GGA-PBEsol gives tetragonal Fe9Co5Ni2 in P4/mmm a DOS near EF (about ±0.4 eV) of 0.942 states/eV per atom, a spin polarization near the Fermi level of -60.44 % and a maximum local spin moment of 2.696 μB. PET-OMat-S (machine-learned potential) predicts that monoclinic Si3N2P2 in P21/m has a lowest zone-centre optic mode frequency (negative when imaginary) of 99.41 cm⁻¹. r2SCAN meta-GGA gives tetragonal MgSnO2 in P42mc a volume of 17.8 Å^3/atom. SCAN predicts that HfVW2Si4 in Pmm2 has a theoretical electronic band gap of 0.00 eV. PET-OMat-S (machine-learned potential) predicts that tetragonal Ba2CuWO6 in P4/mmm (33% unlike-species pairs, P4/mmm ordering) has a relative energy E_rel (reference: Fm-3m ordering) of 31.10 meV atom⁻¹. GGA-PBE predicts that rhombohedral MnNiTi2O6 in R3 (remark: not the ground state) has a magnetization M of 0.68 Bohr magnetons per atom. DFT-LDA predicts that ZrV5CN5 in P3m1 (remark: doubtful: it includes the strain energy of another functional's geometry) has a formation energy of -1.29 eV per atom. GGA-PBEsol gives C54-titanium disilicide (uniaxial strain ∥ [001]: +1%) a cell length a of 4.757 Å, a cell parameter along the b axis of 8.188 Å, a c-axis length of 8.593 Å, a calculated density of 4.129 g/cm³, a mean nearest-neighbour (NN) spacing of 2.542 Å and a shortest Ti–neighbor distance in the first coordination shell of 2.556 Å. In experiments on TiSi2 (Fddd), a = 4.8, b = 8.27, c = 8.55 Å (quoted from Rosenkranz and Frommeyer, on the paper's own axes). In experiments on unstrained TiSi2 (Fddd), the density is 4.1 g/cm³.